DFT results

Q: What does HSE06+D3(BJ) give for the (010) surface of SnGeN2 (space group Ima2) (11.5 Å film)?
A: The computed band-gap energy is 1.24 eV.

Q: What does DFT (r2SCAN) give for a (101̄0) slab of 2H-SiGe (16.9 Å slab, dangling bonds saturated with H)?
A: The EA is 3.58 eV.

Task: estimate the PBE+D3(BJ) result for a nanosheet of InGaSSe (space group No. 160) (4-layer).
Answer: energy of cleavage 0.30 J/m²

Q: What does r2SCAN+D3(BJ)-ATM give for Mg₃ZnSn₂O₈ (space group No. 166)?
A: The average volume per atom is 11.2 Å³ per atom.

Q: What does DFT (PBEsol) give for a (100) slab of tetragonal Nb₄N₃ (t_film = 4.4 Å)?
A: The density of states within about 0.2 eV of the Fermi energy is 0.596 states/eV per atom.

Q: What does DFT (PBEsol) give for a (100) slab of LaPd₂Al₂ (space group No. 129) (t_film = 6.6 Å)?
A: The mean nearest-neighbour distance is 2.593 Å, the film thickness (nucleus to nucleus) is 4.685 Å and the smallest interatomic separation is 2.418 Å.

Task: estimate the DFT (r2SCAN) result for a (110) slab of Cs₂Ga₂Br₃Cl₃ (space group No. 42) (t_film = 15.0 Å).
Answer: EA 4.47 eV

Q: What does DFT (LDA) give for a (001) slab of B1 zinc oxide (t_film = 12.8 Å) (remark: doubtful: it includes the strain energy of another functional's geometry)?
A: The specific surface energy is 0.99 J/m².

As measured, bulk ZnSnP2 (I-42d) has a band gap of 1.67 eV (295 K, band-to-band photoluminescence).
Q: What does HSE06@PBE give for a (110) slab of chalcopyrite zinc tin phosphide (space group No. 122) (t_film = 7.9 Å)?
A: The computed band-gap energy is 1.29 eV.

Q: What does DFT (PBEsol) give for a neutral Zn vacancy in Mg₃ZnO₄ (space group No. 65) (32-atom simulation cell)?
A: The net magnetic moment of the simulation cell (spin only) is 2 μ_B and the maximum site-projected spin moment is 0.201 μ_B.

Task: estimate the MACE-MPA-0 (machine-learned potential) result for Ba₂SrCa₁₅ (space group No. 12).
Answer: Voigt–Reuss–Hill shear modulus 7.03 GPa, polycrystalline Young's modulus (Hill) 18.37 GPa, largest normal-mode wavenumber at the simulation cell's Brillouin-zone center 138.1 1/cm, excess enthalpy over a mechanical mixture of C2/m SrCa₅ and C2/m BaCa₅ -0.215 meV/atom, Voigt-Reuss-Hill Poisson ratio ν_VRH 0.306 and vL (polycrystal) 3.571 km/s

Q: What does DFT (LDA) give for a nanosheet of Ga₂SeS (space group No. 156) (2-layer)?
A: The computed minimum vertical band gap is 1.646 eV.

Task: estimate the DFT (LDA) result for a Ga-on-Ge substitution in Pt₂GeSi (space group No. 26) (1 out of 8).
Answer: unit-cell edge length a 3.625 Å, lattice constant b 5.986 Å, unit-cell parameter c 5.617 Å, mean distance between the dopant and its 8 nearest neighbours 2.635 Å and ΔV_atom/V_atom -0.283 %

As measured, SnO2 (P42/mnm) has an electron affinity of 4.8 eV.
Task: estimate the DFT (LDA) result for a (100) slab of tetragonal rutile tin dioxide (t_film = 4.8 Å).
Answer: EA 6.55 eV

Task: estimate the DFT (PBEsol) result for a (110) slab of L21 Co₂NiGe (t_film = 5.9 Å).
Answer: spin polarization near the Fermi level -49.80 % and maximum site-projected spin moment 1.049 μ_B

Task: estimate the DFT (r2SCAN) result for a (010) slab of IrPd₂NiGe₂ (space group No. 11) (t_film = 3.8 Å).
Answer: workfunction 4.87 eV

Task: estimate the DFT (PBEsol) result for the (010) surface of TiTaSi4 (space group Amm2) (5.3 Å film).
Answer: specific surface energy 2.16 J/m²

Task: estimate the CHGNet 0.3.0+D3(BJ) (machine-learned potential) result for a (100) slab of ScInO₃ (space group No. 12) (t_film = 5.8 Å).
Answer: specific surface energy 0.95 J/m²

Task: estimate the hybrid DFT (HSE06) result for Zn substituting for Ga in YScGaN3 (space group P3m1) (1 in 4).
Answer: computed largest spacing between adjacent energy levels near the Fermi level 1.802 eV and computed E_gap (HOMO-LUMO) 0.000 eV

Q: What does hybrid DFT (HSE06) give for the (110) surface of SnSSe (space group I41md) (5.3 Å film)?
A: The VBM depth below vacuum is 6.05 eV.

Task: estimate the DFT (PBE) result for a (0001) slab of Zr₂Ta₃ (space group No. 166) (t_film = 4.9 Å).
Answer: workfunction 3.14 eV

Q: What does HSE06@PBE give for a (110) slab of Ga₂Al₂PN₃ (space group No. 42) (t_film = 9.5 Å)?
A: The VBM depth below vacuum is 5.05 eV.

Task: estimate the MACE-MPA-0 (machine-learned potential) result for TaTi3O8 (space group Pmmm).
Answer: Debye characteristic temperature from elastic data 593.2 K

Q: What does DFT (r2SCAN) give for a nanosheet of MoSeTe (space group No. 186) (2-layer) (remark: doubtful)?
A: The VBM depth below vacuum is 5.72 eV.